DFT results

At the PBE level, HfO8Sn3 (No. 47) shows a theoretical min. direct gap of 0.974 eV. According to GFN1-xTB (tight binding), Ga2AlAs3 (Imm2) (+2% biaxial strain in the (001) plane, other dimensions held) (remark: without LO-TO splitting) has a highest optical phonon frequency at Γ of 301 1/cm. At the PET-OMAD-S (machine-learned potential) level, C4HfSi3 (No. 156) (under an applied pressure of 5 GPa) shows a V/N of 11 Å^3/atom. According to HSE06@PBE, O2Si (No. 15) has a theoretical min. direct gap of 7.403 eV. In experiments on O2Si (P42/mnm), the optical gap is 8.75 eV (single crystal, 290 K, optical absorption threshold). At the PET-OMAD-S (machine-learned potential) level, ordered Sc0.6In0.4N (No. 166) ((0001) in-plane biaxial strain of +1.2%) shows a V/N of 12 Å^3/atom. According to PBEsol, ordered In0.5Al0.5Sb (No. 156) has a directionally averaged hole effective mass (harmonic mean) of 0.085 m_e. According to PET-OMat-S (machine-learned potential), AlSe4V (No. 65) (under an applied pressure of 5 GPa) has a V/N of 21 Å^3/atom. According to PBE+D3(BJ), AuGaSe2 (P4/nmm) has an a-axis lattice constant of 3.824 Å, a cell parameter along the c axis of 10.93 Å, a calculated density of 8.823 g/cm3 and an average nearest-neighbor distance ⟨d_NN⟩ of 2.648 Å. According to PBE, GeHfIn2O7 (No. 8) has an average electron effective mass of 0.36 m_e. According to PBEsol, Mn3NiO (No. 123) has a calculated density of 7.418 g/cm3, an average nearest-neighbor distance ⟨d_NN⟩ of 2.031 Å, an a-axis lattice constant of 3.727 Å, a cell parameter along the c axis of 3.859 Å and an avg. NN distance at the O site (6 neighbors) of 1.886 Å. According to PBE, AgAuCl6CsK (No. 131) (remark: doubtful: it includes the strain energy of another functional's geometry) has a formation energy per atom of -1.0 eV per atom. According to PBE, C2HfSi (No. 156) has a directionally averaged hole effective mass (harmonic mean) of 1.079 m_e, a Voigt–Reuss–Hill shear modulus of 51.27 GPa, an aggregate Young's modulus Y (VRH) of 139.6 GPa, a C11 of 292.6 GPa and a C12 of 89.82 GPa. According to PBE, β-MoNi4 ((001) in-plane biaxial strain of +0.5%) has an a-axis lattice constant of 5.760 Å, a cell parameter along the c axis of 3.536 Å, a calculated density of 9.362 g/cm3, an average nearest-neighbor distance ⟨d_NN⟩ of 2.536 Å, a shortest center-to-vertex distance in the Ni coordination polyhedron of 2.535 Å and a longest Ni bond length in the first coordination shell of 2.580 Å. When unstrained MoNi4 (D1a, I4/m) is measured, a = 5.73, c = 3.57 Å. According to HSE06@PBE, h-BN (P63/mmc) (at 3 GPa) has a theoretical E_g of 4.5 eV. Experiment gives BN (hexagonal, P63/mmc) at ambient pressure a band gap of 6.4 eV (approximate). According to SevenNet-l3i5+D3(BJ) (machine-learned potential), ordered Hf0.5Ti0.5I4 (No. 3) has a bulk modulus B of 13 GPa. At the PBE level, Ba2O6PSb (No. 225) shows a S-wave velocity of the polycrystalline material of 3.223 km/s and a Θ_D (elastic) of 449.4 K. At the PBE level, InAuSe (Cmme) shows an a-axis lattice constant of 6.119 Å, a unit cell dimension b of 10.89 Å, a cell parameter along the c axis of 6.262 Å, a calculated density of 6.221 g/cm3 and an average nearest-neighbor distance ⟨d_NN⟩ of 2.623 Å. According to HSE06, Se3MoO12 (P4) has a theoretical min. direct gap of 1.153 eV. At the LAK level, Ge5Nb2Ta2W (No. 166) shows an electronic DOS in a window of about ±0.2 eV centered on the Fermi energy of 0.641 states/eV per atom. At the LDA level, Cs2I6Sn double perovskite (uniaxial strain ∥ [001]: +1%) shows an E_strained − E_unstrained of 0.064 meV per atom and a σ (uniaxial, tension positive) of 0.085 GPa. At the r²SCAN level, In3NSb2 (No. 156) shows a formation energy per atom of 0.1 eV per atom. At the PBE level, GaHf (No. 187) shows a V/N of 20 Å^3/atom. Measurements on GaHf (Pbcm) find a volume of 18.35 Å³/atom (diffraction). At the PBE level, Ga2LaO6Y (No. 123) shows a bulk modulus B of 179 GPa. At the r²SCAN level, a sheet of HfSSe (+0.8% biaxial strain in its plane) shows a theoretical min. direct gap of 1.285 eV.